In the lab, Pb3V2O8 (P21/c) shows a formation enthalpy of -1.894 eV/atom (powder, 298.15 K, from the elements, solution calorimetry). We ran DFT-PBE on alpha-Pb3V2O8 (remark: doubtful: it includes the strain energy of another functional's geometry) and found that its energy of formation is -1.86 eV per atom.

When In3Sb2As (space group C222) is calculated with DFT (LDA), the energy relative to the I-4m2 order is -1.632 meV/atom.

When ordered Cd0.8Zn0.2Se0.2S0.8 (space group Cm) is calculated with HSE06@PBE, the calculated smallest direct gap is 1.941 eV.

When SrAl2HfO6 (space group P4/mmm) is calculated with DFT-PBE, the density is 6.758 g/cm³, the mean distance to the nearest neighbour is 1.991 Å, the lattice constant a is 3.709 Å, the lattice constant c is 7.433 Å and the mean distance from the Hf site to its 12 nearest neighbours is 2.510 Å.

We ran DFT-PBE on Ba2NbSnO6 (space group P4/mmm) (+0.75% biaxial strain in the (001) plane) and found that its strain normal to the (001) plane is -0.478 %.

When GaAl (space group Cmmm) is calculated with DFT-PBE, the density of states within about 0.2 eV of the Fermi level is 0.390 states/eV per atom.

We ran HSE06@PBE on ordered KTa0.5Nb0.5O3 (space group Fm-3m) and found that its calculated smallest direct gap is 3.656 eV.

When unstrained SrSi2 (cubic, P4332) is measured, the density is 3.35 g/cm³. When SrSi2 (space group P4_132) (+0.75% biaxial strain in the (001) plane) is calculated with DFT-PBEsol, the density is 3.460 g/cm³, the mean distance to the nearest neighbour is 2.663 Å, the shortest distance from Si to its first shell of neighbours is 2.383 Å, the longest distance from Si to its first shell of neighbours is 2.386 Å and the strain normal to the (001) plane is -0.858 %.

When SiSn (space group Imm2) (+1.2% biaxial strain in the (001) plane) is calculated with MACE-MPA-0 (machine-learned potential), the energy relative to the unstrained cell is 1.597 meV/atom and the mean in-plane stress, positive in tension is 0.772 GPa.

We ran RPBE+D3 on MgZnSe2 (space group P3m1) (+0.75% uniaxial strain along [11-20]) and found that its mean electron mass is 0.14 electron masses.

We ran DFT-PBE on MgZrCl3 (space group Cmcm) (remark: doubtful: a missing or small moment may come from starting with too little spin, or none) and found that its density of states within about 0.2 eV of the Fermi level is 0.893 states/eV per atom.

We ran MACE-MPA-0 (machine-learned potential) on ordered Mg0.5Hg0.5Se (space group R3m) (-1.6% biaxial strain in the (0001) plane) and found that its energy relative to the unstrained cell is 3.777 meV/atom and its mean in-plane stress, positive in tension is -1.323 GPa.

We ran DFT-PBE on TiSnS4 (space group Imma) (+1% uniaxial strain along [100]) and found that its volume is 22.6 Å³ per atom.

We ran PET-OMat-S (machine-learned potential) on TiVO3 (space group R-3) (+1% biaxial strain in the (11-20) plane) and found that its volume is 11.1 Å³ per atom.

When ordered Ga0.2Al0.8P (space group I-4m2) (+0.5% biaxial strain in the (001) plane) is calculated with PET-MAD-S 1.6 (machine-learned potential), the energy relative to the unstrained cell is 0.394 meV/atom and the mean in-plane stress, positive in tension is 0.614 GPa.

We ran rev-vdW-DF2 on a two-dimensional crystal of ordered GeSe0.5Te0.5 (-1% uniaxial strain in its plane, at right angles to a shortest lattice vector) and found that its electron affinity is 3.88 eV.

We ran DFT-PBEsol on a sheet of BiSb3Se2Te4 (+0.8% uniaxial strain in its plane, at right angles to a shortest lattice vector) and found that its transverse strain in the plane is -0.170 %.

We ran DFT-PBE on NaAgCr2F8 (space group Immm) and found that its net moment is 0.50 μB per atom.

When LaCuTi2O6 (space group P4/mmm) is calculated with DFT-PBE (remark: doubtful), the hole mass (harmonic mean over directions) is 3.836 m_e.

We ran HSEsol on YAl2N3 (space group P-3m1) and found that its calculated band gap is 1.62 eV.

We ran PET-OMat-S (machine-learned potential) on Ga5P4As (space group R3m) and found that its elastic constant C44 is 42.19 GPa, its Poisson's ratio (Hill average) is 0.232, its Vickers hardness (empirical estimate) is 7.118 GPa, its longitudinal speed of sound in a polycrystal is 5.640 km/s, its transverse speed of sound in a polycrystal is 3.333 km/s and its elastic Debye temperature is 395.9 K.

We ran DFT-PBEsol on Fe2Si (space group P6_3/mmc) (at 1.5 GPa) and found that its volume is 10.9 Å³ per atom.

We ran DFT-PBE on Pb2NbRuO6 (space group P4/mmm) and found that its density of states within about 0.2 eV of the Fermi level is 0.280 states/eV per atom, its spin polarisation near the Fermi level is -50.36 % and its largest spin moment on one atom is 0.834 μB.

When HfMoZr2S8 (space group C2/m) is calculated with DFT-PBE, the density of states within about 0.4 eV of the Fermi level is 0.355 states/eV per atom, the spin polarisation near the Fermi level is 36.31 % and the largest spin moment on one atom is 1.084 μB.

We ran PET-OMat-S (machine-learned potential) on VMoB4 (space group P-6m2) and found that its bulk modulus is 279 GPa.

When CdSnO3 (space group Cm) is calculated with DFT-r2SCAN, the mean electron mass is 0.17 electron masses.

When zinc-blende ZnSe (space group F-43m) (-1% uniaxial strain along [111]) is calculated with DFT-PBE, the energy relative to the unstrained cell is 0.658 meV/atom and the uniaxial stress, positive in tension is -0.827 GPa.

We ran DFT (LDA) on ReSTe (space group P-6m2) and found that its density of states within about 0.2 eV of the Fermi level is 0.880 states/eV per atom.

When HfPt3Se8 (space group C2/m) is calculated with PBE+D3(BJ), the lowest optical phonon at the zone centre (negative if imaginary) is -66.25 cm⁻¹.

We ran WC on Nb2VN3 (space group Immm) (at 4.5 GPa) and found that its net moment is 0.13 μB per atom.

Experimentally, VN (Fm-3m) has a volume of 8.79 Å³/atom (diffraction). When WC-type VN is calculated with LAK, the volume is 8.7 Å³ per atom.

When ScCo6InN2 (space group P4/mmm) (-3% biaxial strain in the (001) plane, other dimensions held) is calculated with PET-OMat-S (machine-learned potential), the energy relative to the unstrained cell is 27.98 meV/atom and the mean in-plane stress, positive in tension is -14.34 GPa.